First-principles data

Experimentally, CdVO3 (Pnma) has a volume of 13.39 Å³/atom (diffraction).
Q: What does LDA+U give for CdVO3 (Cmmm)?
A: The volume is 16 Å^3/atom.

Q: What does r²SCAN give for Cu3Ti4O12 (Im-3)?
A: The volume is 10 Å^3/atom.